DFT results

Measurements on CaTaN2 (R-3m) find a formation enthalpy of -643.7 kJ/mol (powder, high-temperature oxide melt drop solution calorimetry). We ran r²SCAN+rVV10 on CaTaN<sub>2</sub> (R-3m, rhombohedral) and found that its E<sub>f</sub> is -1.51 eV/atom.
When Sr<sub>5</sub>LaSn<sub>4</sub>O<sub>14</sub> (Cm, monoclinic) is calculated with r²SCAN+rVV10, the E<sub>f</sub> is -2.65 eV/atom.
We ran r²SCANh on In<sub>12</sub>Ga<sub>11</sub>Ge<sub>2</sub>P<sub>23</sub> (Pmm2, orthorhombic) and found that its E<sub>f</sub> is -0.40 eV/atom.
We ran r²SCAN+rVV10 on GaVO4 (R-3) and found that its E<sub>f</sub> is -2.26 eV/atom.
When Ta<sub>3</sub>In (Pm-3n, cubic) is calculated with r²SCAN, the E<sub>f</sub> is 0.07 eV/atom.
We ran r²SCAN on Li<sub>3</sub>Ga<sub>2</sub>Nb<sub>4</sub>O<sub>8</sub> (P-3m1, trigonal) and found that its E<sub>f</sub> is -2.31 eV/atom.
We ran r²SCAN+rVV10 on CdIn10GeTe13Se5 (P1) and found that its E<sub>f</sub> is -0.43 eV/atom.
We ran r²SCAN+rVV10 on ordered Cs<sub>0.5</sub>K<sub>0.5</sub>Al<sub>3</sub>O<sub>2</sub>N<sub>2</sub> (P-42<sub>1</sub>m, tetragonal) and found that its E<sub>f</sub> is -2.13 eV/atom.